First-principles data

* LuSc$_{2}$ZnN (P4/mmm): HISS density of states within about 0.2 eV of the Fermi energy 0.162 states/eV per atom, G$_{VRH}$ 93.04 GPa, isotropic Young's modulus in the Voigt–Reuss–Hill (VRH) scheme 218.4 GPa, elastic stiffness coefficient c$_{11}$ 222.6 GPa, elastic stiffness coefficient c$_{12}$ 67.12 GPa, elastic stiffness coefficient c$_{13}$ 45.64 GPa
* Ni6CuAgGa4 (I4/mmm), +2% biaxial strain in the (100) plane: HSE06 density of states within about 0.4 eV of the Fermi energy 0.331 states/eV per atom, strain energy per atom 7.460 meV per atom, average of the two in-plane principal stresses (tension taken as positive) 4.528 GPa
* MnAl$_{6}$Ga$_{2}$ (P$\bar{6}$2m): r2SCAN bulk modulus K 94 GPa
* RhCu$_{6}$Pt (P$\bar{6}$m2): PET-OMat-S (machine-learned potential) bulk modulus K 167 GPa
* AuCuSb (F$\bar{4}$3m): optB88-vdW heat of formation 0.2 eV atom⁻¹
* Ti3HfO (Pm-3m): TM volume per atom 15 Å^3/atom
* HfFeNiSi$_{2}$ (I$\bar{4}$m2): r2SCAN density of states within about 0.2 eV of the Fermi energy 0.484 states/eV per atom
* Ta5Ge2C3 (R-3m): PET-OMAD-S (machine-learned potential) bulk modulus K 213 GPa
* RbTaP2O8 (C2/m): AM05 (remark: doubtful) m$_{h}$* (harmonic average over directions) 3.557 m_0
* Hf$_{6}$PtSn (R$\bar{3}$): r2SCAN density of states within about 0.4 eV of the Fermi energy 0.890 states/eV per atom
* TiWPt$_{2}$Al$_{4}$ (Pmm2): r2SCAN heat of formation -0.5 eV atom⁻¹
* monoclinic Ag$_{2}$CO$_{3}$, uniaxial strain ε = +1% along [001]: GW (G0W0@HSE06) calculated lowest direct bandgap 3.586 eV
* CrC (Fm-3m): PBEsol density of states within about 0.2 eV of the Fermi energy 1.083 states/eV per atom, average v$_{F}$ 2.699 10⁵ m/s, spin polarization P close to the Fermi level 42.30 %, largest atomic spin magnetic moment 0.773 μ_B, G$_{VRH}$ 139.9 GPa, isotropic Young's modulus in the Voigt–Reuss–Hill (VRH) scheme 357.2 GPa
* In$_{5}$PSb$_{4}$ (Cmmm): r2SCAN volume per atom 28 Å^3/atom
* Y$_{2}$VCo$_{2}$ (Immm): BEEF-vdW volume per atom 18 Å^3/atom
* Hf$_{2}$TiSe$_{6}$ (C2/m), uniaxial strain ε = -0.5% along [010]: HSE06+D3 distance from Se to its farthest first-shell neighbor 2.670 angstrom, mean ε$_{trans}$ 0.063 %
* β-Zn$_{2}$V$_{2}$O$_{7}$, biaxially strained by -3% in the (001) plane: r2SCAN volume per atom 12 Å^3/atom [experiment: unstrained Zn2V2O7 (C2/m): volume = 12.71 Å³/atom (diffraction)]
* PbLa2Se3 (P-3m1): SevenNet-0 (machine-learned potential) bulk modulus K 50 GPa
* Ti3Fe2Pd (P4/mmm): r2SCAN elastic stiffness coefficient c$_{33}$ 297.3 GPa, elastic stiffness coefficient c$_{44}$ 68.46 GPa, Poisson's ratio (Hill) 0.314, polycrystalline longitudinal sound velocity 6.354 km/s, transverse wave speed c$_{T}$ in a polycrystalline solid 3.306 km/s, Debye temperature Θ$_{D}$ from the average sound velocity 460.7 K
* USrO4 (R-3m): PBEsol (remark: doubtful: two programs disagree under PBEsol) average electron effective mass 3.98 m_0
* MnGaGe (P4/nmm), biaxially strained by +1% in the (001) plane: r2SCAN density of states within about 0.2 eV of the Fermi energy 0.479 states/eV per atom, spin polarization P close to the Fermi level 12.12 %, largest atomic spin magnetic moment 2.820 μ_B [experiment: unstrained MnGaGe (Cu2Sb type, P4/nmm): ordered moment = 1.66 μB (for Mn, M(I) site)]
* anti-ReO3-type Na$_{3}$N: HSE06 calculated VBM–CBM gap 0.0 eV
* C$_{46}$H$_{44}$N$_{6}$S$_{2}$ (P$\bar{1}$): rev-vdW-DF2 calculated VBM–CBM gap 0.8 eV
* Nb$_{3}$Pt$_{5}$ (P4/mmm): PET-OMat-S (machine-learned potential) bulk modulus K 216 GPa